Ti2CSn MAX phase (P63/mmc) was studied in DFT (LDA), where its D(E) averaged from about 0.2 eV below to about 0.2 eV above EF equals 0.482 states/eV per atom. Within mBJ, Cs2CdAsH (P21/m, monoclinic) is found to have a calculated smallest direct gap of 2.306 eV. Within rVV10, Ga2In2Se3Te3 (P2/m, monoclinic) (remark: without LO-TO splitting) is found to have an ω_max(Γ) of 187 cm-1. CoPt3 (Pmmn, orthorhombic) was studied in SevenNet-l3i5 (machine-learned potential), where its incompressibility equals 246 GPa. Within DFT (r2SCAN), Zr3As4 (I-43d, cubic) is found to have a unit-cell parameter a of 8.167 Å, a density of 6.990 g/cm³, a mean nearest-neighbour (NN) spacing of 2.788 Å, a minimum distance from As to its nearest neighbors of 2.788 Å and a longest As–X distance (X = first-shell neighbor) of 3.078 Å. Ga2BN3 (Imm2, orthorhombic) (at 7.5 GPa) was studied in DFT-PBEsol (remark: doubtful), where its electron effective mass equals 0.31 m₀. Within DFT-PBEsol, D022 Mn3Ga (I4/mmm, tetragonal) (remark: not the ground state) is found to have a net magnetic moment μ of 1.2 Bohr magnetons per atom. Measurements on it find a saturation moment per atom of 0.26 μB (D022). Co5Ru4 (I4/mmm, tetragonal) (on the lattice of Co5Pt4) was studied in DFT (r2SCAN), where its mean nearest-neighbour (NN) spacing equals 2.595 Å and its mean bond length between the Ru site and its 12 nearest neighbours equals 2.649 Å. Co5Pt2Ni (R3m, rhombohedral) was studied in PET-OMat-S (machine-learned potential), where its formation energy from the elements equals 0.0 eV atom⁻¹. NaLiTa2S4 (P-3m1, trigonal) was studied in hybrid DFT (HSE06), where its calculated smallest direct gap equals 2.057 eV, its direction-averaged hole mass mh (harmonic mean) equals 0.533 m₀, its G_VRH equals 61.73 GPa, its aggregate Young's modulus Y (VRH) equals 151.0 GPa, its C11 equals 209.3 GPa and its C12 equals 54.02 GPa. AgSbS2 (Pnma, orthorhombic) (+0.5% biaxial strain in the (010) plane) was studied in hybrid DFT (HSE06), where its calculated smallest direct gap equals 1.979 eV, its direction-averaged hole mass mh (harmonic mean) equals 1.398 m₀, its strain energy equals 0.175 meV atom⁻¹ and its mean in-plane stress σ∥ (positive = tensile) equals 0.305 GPa. In the lab, unstrained AgSbS2 (miargyrite, monoclinic, Cc) shows a band gap of 1.72 eV (powder, diffuse reflectance spectroscopy). Within HLE17, rhombohedral S (R-3, rhombohedral) (at 1 GPa) is found to have a calculated smallest direct gap of 2.725 eV. Within HSE06@PBE, GeSi7 (I-42m) is found to have a calculated smallest direct gap of 1.226 eV. Within DFT-PBEsol, lapieite (CuNiSbS3) (+1% biaxial strain in the (001) plane) (remark: doubtful: the gap is so narrow that the bands may be inverted) is found to have an electron effective mass of 0.41 m₀. FeRh4ZnCd2 (P4/mmm, tetragonal) was studied in DFT-PBEsol (remark: not the ground state), where its net magnetic moment μ equals 0.5 Bohr magnetons per atom. Within DFT-PBEsol, hexagonal Ge2Bi2Te5 (P-3m1) is found to have a direction-averaged hole mass mh (harmonic mean) of 0.137 m₀. Within rVV10, C10H10Br4N2Pt (C2/m, monoclinic) is found to have an electron effective mass of 2.78 m₀. dolomite CaMgC2O6 was studied in rev-vdW-DF2, where its atomic volume equals 11 Å³ per atom. As measured, it has a volume of 10.69 Å³/atom (diffraction). Within hybrid DFT (HSE06), Rb3RhClF5 (Cm, monoclinic) is found to have a calculated band gap of 4.3 eV. Ga6N2P3As (P3m1, trigonal) was studied in DFT-PBEsol, where its θD^el equals 405.6 K. Within rev-vdW-DF2, InAg2Sn4 (C2/m, monoclinic) is found to have an atomic volume of 27 Å³ per atom. Within DFT (r2SCAN), Cu8Si (I4/mmm, tetragonal) is found to have an atomic volume of 12 Å³ per atom. Cd3Hg5O8 (P1, triclinic) (at 4 GPa) was studied in GW (G0W0@r²SCAN), where its calculated band gap equals 1.5 eV. Within DFT (LDA), TeAsI (Pm, monoclinic) (Pm order with 67% unlike pairs) (remark: doubtful: it includes the strain energy of another functional's geometry) is found to have a configurational energy (P21/m ordering taken as zero) of 154.8 meV atom⁻¹.